First-principles data

formula & symmetry & experimental value & theory & G_iso [GPa] & orientation-averaged Young's modulus [GPa] & aggregate Poisson's ratio & elastic tensor component C11 [GPa] & elastic tensor component C12 [GPa] & elastic tensor component C13 [GPa] \\
\hline
beta-gallium oxide & #12 & shear modulus = 79.9 GPa (single crystal, resonant ultrasound spectroscopy), Young's modulus = 261 GPa (β, single crystal, nanomechanical resonators), Poisson's ratio = 0.295 (β, 298 K, Voigt average of measured single-crystal stiffnesses) & AM05 & 72.0 & 189 & 0.310 & 217 & 114 & 126 \\
C15 NbCr2 & #227 & shear modulus = 79.6 GPa (experiment quoted from Chu et al. 1995), Young's modulus = 220 GPa (Laves, 298 K, approximate value), Poisson's ratio = 0.32 (experiment quoted from Thoma et al. 1997) & GGA-PBEsol & 65.4 & 180 & 0.378 & 325 & 208 & 208 \\